Simulation summary

monoclinic ordered Ga<sub>0.75</sub>In<sub>0.25</sub>N(010) slab (Cm, No. 8), 6.6 Å slab | HSE06@PBE | calculated E<sub>gap</sub> 2.2 eV [measured: Ga0.75In0.25N (alloy, wurtzite, P63mc): band gap = 2.71 eV (film, spectroscopic ellipsometry)]
AlN (F-43m), (110) surface, 15.5 Å film | PBE0@PBE | calculated E<sub>gap</sub> 4.8 eV [measured: bulk AlN (zincblende, F-43m): band gap = 5.34 eV]